Computed values

r2SCAN+rVV10 run on Rh₄Ge₃Bi (space group R3) finished: density ρ = 10.80 g/cm^3, formation energy ΔEcp relative to the most competing phases = 184 meV per atom, cohesive energy per atom = 5.06 eV/atom, Fermi-level density of states = 0.39 per eV per atom
r2SCAN run on ThPt₅ (space group F4̄3m) finished: magnetic moment = 0.00 μB/atom
r2SCAN run on CsSc₃Ru₂Sn(001) (space group I4/mmm) finished: surface energy = 0.06 J/m2
r2SCAN+rVV10 run on Sr₂Ag₂SeSF₂ (space group R3m) finished: incompressibility = 65 GPa
r2SCAN run on Sc₇C₅ (space group C2/m) finished: magnetic moment = 0.00 μB/atom
r2SCANh run on BeRh₂O₄ (space group Pnma) finished: magnetic moment = 0.00 μB/atom
r2SCAN run on Ta₇Nb₁₂N₂₀(101̄4) (space group R3̄m) finished: surface energy = 2.40 J/m2
r2SCAN+rVV10 run on Th₂N₂ClF (space group R3̄m) finished: mean atomic volume = 18.8 Å³ per atom
HSE06, as a correction to r2SCAN+rVV10 run on KSrBi(BO3)2 (space group P21/m), (11-2) surface, against: Si finished: HSE06 ionization potential = 5.25 eV, EA (HSE06) = 1.09 eV
r2SCAN+U+rVV10 run on Cu(NO3)2 (space group Cmc21) finished: mean atomic volume = 12.9 Å³ per atom; vs experiment: Cu(NO3)2 (Pmn21): volume 12.92 Å³/atom (diffraction)
r2SCAN run on Pd₅AlTe(001) (space group P4/mmm) finished: electron work function = 5.13 eV
r2SCAN+rVV10 run on scheelite-type scandium vanadate finished: mean atomic volume = 10.3 Å³ per atom; vs experiment: ScVO4 (I41/amd): volume 11.79 Å³/atom (296 K, diffraction)
r2SCAN run on V₂TeO₇(100) (space group P2₁3) finished: E_vac − E_VBM = 7.70 eV
HSEsol run on Lu₁₇Al₁₅O₄₈ (space group P1̄) finished: calculated E_gap = 7.33 eV
PBEsol run on CaMg7O8 (space group Fm-3m) finished: density ρ = 3.54 g/cm^3, formation energy ΔEcp relative to the most competing phases = 53 meV per atom
r2SCAN run on PtSnF₆ (space group R3̄) finished: magnetic moment = 0.00 μB/atom
r2SCAN run on BaSc₅Ru₄ (space group P4/nmm) (remark: the magnetic order is undecided) finished: largest atomic magnetic moment = 0.09 μ_B, magnetization = 0.01 T, magnitude of the spin polarization at the Fermi level = 3 %
r2SCAN+rVV10 run on CsHf₄ON₅(0001) (space group R3̄m) finished: H₂O adsorption energy with the functional used in this calculation = -1.01 eV
r2SCAN+U+rVV10 run on NaNi2AlO6 (space group Pnma), (101) surface, no spin (remark: may be polar) finished: surface energy = 1.58 J/m2
r2SCAN run on RhTc2O6 (space group P-31m), neutral O vacancy, O-rich finished: formation energy = 3.60 eV
r2SCAN run on Ba₅LaTh₂₅P₃₂ (space group P2/m) finished: mean atomic volume = 27.4 Å³ per atom
r2SCAN+rVV10 run on Cs₃KAu₂Br₂ (space group P4/mmm) finished: density ρ = 5.76 g/cm^3, formation energy ΔEcp relative to the most competing phases = 13 meV per atom, cohesive energy per atom = 2.90 eV/atom
PBEsol run on Re2BC (space group P-3m1) finished: density ρ = 16.27 g/cm^3, formation energy ΔEcp relative to the most competing phases = 29 meV per atom, Fermi-level density of states = 0.26 per eV per atom
r2SCAN run on Tm₃Sc₂Ru₂(100) (space group C2/c) finished: electron work function = 2.62 eV